Simulation summary

Measurements on BeSe (F-43m) find a smallest direct gap of 5.5 eV (zincblende, direct gap at zone centre). When zinc-blende BeSe (F-43m) is calculated with DSH+SOC, the calculated min. direct gap is 5.816 eV.
In experiments on BP (F-43m), the smallest direct gap is 4.25 eV (film, photo- and electroreflectance). When zinc-blende BP (F-43m) (+1% uniaxial strain along [110]) is calculated with GGA-PBEsol, the calculated min. direct gap is 3.248 eV.